First-principles data

C<sub>4</sub>H<sub>5</sub>N<sub>3</sub>O<sub>5</sub> (space group P-1, No. 2), (001) plane strained biaxially by -3.6%; r2SCAN+D3(BJ) (remark: doubtful); hole effective mass m<sub>h</sub>* harmonically averaged over directions: 5.077 m0
ordered HgS<sub>0.2</sub>Te<sub>0.8</sub> (space group Imm2, No. 44); PET-OMat-S+D3(BJ) (machine-learned potential); formation enthalpy: -0.1 eV per atom
Ga<sub>3</sub>Sc<sub>2</sub>In<sub>2</sub>N<sub>7</sub> (gallium scandium indium nitride) (space group I4/mmm, No. 139); PET-OMat-S (machine-learned potential); Hill shear modulus: 108.9 GPa; Young's modulus (Voigt–Reuss–Hill average): 270.5 GPa; elastic constant C<sub>11</sub>: 334.1 GPa; elastic constant C<sub>12</sub>: 47.35 GPa; elastic constant C<sub>13</sub>: 132.9 GPa; elastic constant C<sub>33</sub>: 284.3 GPa
Pb<sub>4</sub>ZnS<sub>2</sub>Se<sub>3</sub> (space group R-3m, No. 166); r²SCAN; electron band mass: 0.23 m0
ZnAl2GeN4 (space group I-42m); GGA-PBEsol; unit-cell parameter a: 4.464 Å; cell length c: 8.733 Å; density: 4.733 g/cm³; mean nearest-neighbour (NN) spacing: 1.893 Å
Nb2Co2GeSi (space group Pmc21), at 16 GPa; vdW-DF-C09; electronic DOS in a window of about ±0.4 eV centered on the Fermi energy: 0.527 states/eV per atom
Nb-Al compound Nb<sub>8</sub>Al (space group C2/m, No. 12); SevenNet-0 (machine-learned potential); Hill shear modulus: 8.30 GPa; Young's modulus (Voigt–Reuss–Hill average): 24.48 GPa; Poisson's ratio (Hill): 0.474; polycrystalline P-wave velocity: 4.651 km/s; transverse sound velocity v<sub>t</sub> of the polycrystalline aggregate: 1.026 km/s; Debye temperature from elastic constants: 133.1 K
Co-Pt compound CoPt<sub>3</sub> (space group Pm-3m, No. 221), uniaxially strained by +0.5% along [001]; r²SCAN; computed E<sub>g</sub>: 0.0 eV
V6Ru7 (space group R-3m); GGA-PBEsol; electronic DOS in a window of about ±0.4 eV centered on the Fermi energy: 1.075 states/eV per atom
Pd<sub>2</sub>PtC<sub>2</sub> (palladium platinum carbide) (space group C2, No. 5), (010) plane strained biaxially by -1.5%; GGA-PBEsol; volume per atom: 12 Å³ per atom
Hg2Ge2PAs3 (space group C2), +1% biaxial strain in the (001) plane; SG4; energy difference ΔE with respect to the unstrained lattice: 1.713 meV per atom; average in-plane normal stress (+ tensile, − compressive): 1.194 GPa
N (space group P-1, No. 2), uniaxially strained by +1.5% along [010]; HSE06+BSE; ground-state direct-exciton binding energy: 5.933 eV; energy of the first bright exciton: 7.550 eV; refractive index at 589 nm including excitonic effects: 1.412 [expt.: unstrained N2 (solid): refractive index 1.22 (4 K)]
8H-SiC (space group P6<sub>3</sub>mc, No. 186), (11-20) plane strained biaxially by -0.8%; GGA-PBEsol; hole effective mass m<sub>h</sub>* harmonically averaged over directions: 0.600 m0; energy difference ΔE with respect to the unstrained lattice: 2.663 meV per atom; average in-plane normal stress (+ tensile, − compressive): -4.449 GPa [expt.: unstrained SiC (phase not stated): hole mass 1 m_e (mean value)]
CuZn (space group Pmmn); HISS (remark: doubtful: it relaxed to a cell whose proportions differ from the given one's by over 8%); volume per atom: 13 Å³ per atom [expt.: CuZn (Pm-3m): volume 12.77 Å³/atom (diffraction)]
InHCl<sub>2</sub> (space group P2<sub>1</sub>/m, No. 11); rev-vdW-DF2; volume per atom: 26 Å³ per atom
Ca<sub>3</sub>GeO<sub>5</sub> (space group P-43m, No. 215); r²SCAN; volume per atom: 14 Å³ per atom
In<sub>4</sub>NP<sub>2</sub>As (space group P3m1, No. 156); MACE-MPA-0 (machine-learned potential) (remark: without LO-TO splitting); ω<sub>max</sub>(Γ): 509 cm^-1
BaSi4O9 (space group C2); r²SCAN; electron band mass: 0.70 m0
ordered Rb<sub>0.5</sub>Li<sub>1.5</sub>S (space group C2/m, No. 12), (100) plane strained biaxially by +0.75%; LDA; computed direct band gap: 3.186 eV
K2SrTa2O7 (space group I4/mmm), -2% uniaxial strain along [110]; GGA-PBEsol; hole effective mass m<sub>h</sub>* harmonically averaged over directions: 1.889 m0; energy difference ΔE with respect to the unstrained lattice: 3.758 meV per atom; tension-positive uniaxial stress: -4.220 GPa
Ba<sub>4</sub>AlInSn<sub>2</sub>Bi<sub>2</sub> (space group Pm, No. 6); GGA-PBEsol; mean distance between the Bi site and its first-shell neighbors: 2.875 Å
Mg-Ta-Ru-Au compound MgTaRuAu (space group F-43m, No. 216), with the lattice vectors of MgTaRuIr; HSE; computed E<sub>g</sub>: 0.0 eV
hexagonal Mn<sub>3</sub>Ge, uniaxially strained by +1.5% along [0001]; PBEsol+DMFT; computed E<sub>g</sub>: 0.0 eV [expt.: unstrained Mn3Ge (phase not stated): band gap 0 eV (a metal, no gap)]
BaZrV<sub>2</sub>O<sub>8</sub> (barium zirconium vanadium oxide) (space group P-3m1, No. 164); PET-OMat-S (machine-learned potential); Hill shear modulus: 27.08 GPa; Young's modulus (Voigt–Reuss–Hill average): 71.03 GPa; elastic constant C<sub>11</sub>: 119.0 GPa; elastic constant C<sub>12</sub>: 60.48 GPa; elastic constant C<sub>13</sub>: 34.75 GPa; elastic constant C<sub>33</sub>: 84.65 GPa
ScYSe<sub>3</sub> (scandium yttrium selenide) (space group P2<sub>1</sub>/m, No. 11), with the lattice vectors of ScBiSe<sub>3</sub>; MGGAC; computed E<sub>g</sub>: 1.5 eV
Hg<sub>2</sub>PoTe (space group P4/mmm, No. 123), uniaxially strained by +2% along [110]; GGA-PBEsol; computed E<sub>g</sub>: 0.0 eV
PbSn2Se3 (space group Immm); HSE; computed E<sub>g</sub>: 0.0 eV
Fe3Co3PdNi5 (space group Pmm2); EAM (force field); compression modulus: 156 GPa
Cd<sub>2</sub>HgZnTe<sub>4</sub> (cadmium mercury zinc telluride) (space group Pm, No. 6); MACE-MPA-0 (machine-learned potential) (remark: without LO-TO splitting); ω<sub>max</sub>(Γ): 154 cm^-1
KLiTlAs (potassium lithium thallium arsenide) (space group R3m, No. 160); GGA-PBEsol; lowest optical-branch frequency at the BZ center (negative for an imaginary mode): 75.49 cm^-1
Mn-Mo-Cr-Ru compound Mn<sub>2</sub>Mo<sub>2</sub>Cr<sub>3</sub>Ru (space group Pmmm, No. 47), at p = 6 GPa; GGA-PBEsol (remark: doubtful); unit-cell parameter a: 2.945 Å; lattice constant b: 4.083 Å; cell length c: 8.218 Å; density: 9.390 g/cm³; mean nearest-neighbour (NN) spacing: 2.492 Å; minimum first-shell distance around Mn: 2.505 Å
Co-Pd compound CoPd<sub>7</sub> (space group Fm-3m, No. 225), with the lattice vectors of CoFe<sub>7</sub>; GGA-PBEsol; elastic constant C<sub>44</sub>: 365.5 GPa; maximum local spin moment: 1.535 μB; Poisson's ratio (Hill): 0.385; polycrystalline P-wave velocity: 8.624 km/s; transverse sound velocity v<sub>t</sub> of the polycrystalline aggregate: 3.734 km/s; Debye temperature from elastic constants: 582.3 K